| crystal | symmetry | system | method | remark | result | experiment |
|---|---|---|---|---|---|---|
| ordered GaAs0.75Sb0.25 | Amm2 | - | r²SCAN | - | mean atomic volume 24.2 Å³ per atom | - |
| RhPt3 | Pm-3m | at 6 GPa | vdW-DF-C09 | without LO-TO splitting | ω_max(Γ) 227 cm^-1 | - |
| BiAs3S2Te4 | R3m | - | HISS | - | computed smallest valence-to-conduction band gap at the same k-point 0.766 eV | - |
| HfCo2In | Fm-3m | - | LDA | - | density of states within about 0.2 eV of the Fermi energy 0.621 states/eV per atom; Fermi velocity averaged over the Fermi surface 3.007 10⁵ m/s; spin polarisation near the Fermi level 24.14 %; largest local spin magnetic moment μ_spin 0.512 Bohr magnetons | - |
| white tin (elemental tin) | - | biaxial ε_∥ = +0.8%, (100) plane | OFR2 | - | mean atomic volume 27.1 Å³ per atom | unstrained Sn (I41/amd): volume 27.05 Å³/atom (diffraction) |
| AgSbSe | Pnma | - | HSE06 | doubtful: it includes the strain energy of another functional's geometry | ΔE_f -0.17 eV atom⁻¹ | - |
| AlGe | P-1 | - | PBEsol | - | density of states within about 0.2 eV of the Fermi energy 0.055 states/eV per atom | - |
| In2Na2OSe3 | C2 | constrained to the Na2Ga2OSe3 lattice | HISS | without LO-TO splitting | ω_max(Γ) 600 cm^-1 | - |
| HfIrCuAl | F-43m | - | MACE-MPA-0 (machine-learned potential) | - | lowest optical-branch frequency at the BZ center (negative for an imaginary mode) 91.79 cm^-1 | - |
| LaIrSi | P4/nmm | - | vdW-DF-cx | - | mean atomic volume 20.8 Å³ per atom | LaIrSi (P213): volume 21.47 Å³/atom (diffraction) |
| ZrTi2Mg2 | I4/mmm | - | r²SCAN | - | lowest optical-branch frequency at the BZ center (negative for an imaginary mode) 122.4 cm^-1 | - |
| YLiS2 | I41/amd | - | PBEsol | - | mean atomic volume 19.8 Å³ per atom | - |